B3LYP predicts that RuSe2 (Pnnm, orthorhombic) has a calculated band gap of 1.78 eV. In the lab, RuSe2 (Pa-3) shows a band gap of 0.9 eV.

PBE gives wurtzite SiC (at 12 GPa, started as wurtzite) a calculated band gap of 2.19 eV. In the lab, SiC (2H, P63mc) at ambient pressure shows a band gap of 3.3 eV (indirect).

RPBE+U gives HfNbO4 (R-3m, rhombohedral) (on the lattice of HfTiO4) a calculated band gap of 0.00 eV.

r²SCAN gives Al4P2AsSb (P-42m) a calculated band gap of 0.89 eV.

PBEsol predicts that Mg2GeSiO6 (R3) (R3 order with 100% unlike pairs) has a calculated band gap of 3.22 eV.

PBEsol predicts that 4H-Si has a calculated band gap of 0.49 eV. Experiment gives Si (diamond structure, Fd-3m) a band gap of 1.1 eV (0 K).

PBE+SOC gives TaNb (Cmmm, orthorhombic) a calculated band gap of 0.00 eV.

PBE+D3(BJ) gives Sb2OSe2 (P4/nmm) (-1% uniaxial strain along [100]) a calculated band gap of 0.00 eV.

r²SCAN gives HfN (F-43m) (at 5 GPa) a calculated band gap of 0.00 eV. When HfN (Fm-3m) at ambient pressure is measured, the band gap is 0 eV (a metal, no gap).

TPSS gives ZnNi2O4 (Fd-3m, cubic) (spins ferromagnetic) a calculated band gap of 0.00 eV.

PBE+D3 gives GeSi5N8 (I-4, tetragonal) (+3% biaxial strain in the (001) plane) a calculated band gap of 3.39 eV.

rSCAN gives PbSi2S (Cm, monoclinic) (at 1.5 GPa) a calculated band gap of 0.00 eV.